DFT results

Calculations on MgHfN₂ (space group R3̄m) with HSE06 yield a calculated E_g of 2.20 eV. Calculations on Gd₂CoGe₂ (space group C2/m) with r2SCAN yield a maximum local magnetic moment of 7.28 Bohr magnetons, a μ_0M_s of 0.00 T and a modulus of the electron spin polarization P(E_F) of 0.0 %. With HSEsol, we obtain for BeB₂S₄ (space group P4̄2m) a net spin moment of 0.00 Bohr magnetons per atom. With PBE, we obtain for PdO₂ (space group Pnnm) a net spin moment of 0.00 Bohr magnetons per atom. With HSE06, we obtain for K2NaVO4 (space group P21/m) a calculated E_g of 5.60 eV. With r2SCAN, we obtain for Na₂SrMg(PO₄)₂ (space group P2₁/c) an atomic volume of 11.6 A^3/atom. When it is measured, the volume is 11.61 Å³/atom (diffraction). With r²SCAN+rVV10, we obtain for CoZrSe2I2 (space group P-3m1) a ΔE_f of -0.89 eV atom⁻¹. Calculations on PtCd₃Zn (space group Cmme) with r2SCAN yield a ΔE_f of -0.27 eV atom⁻¹.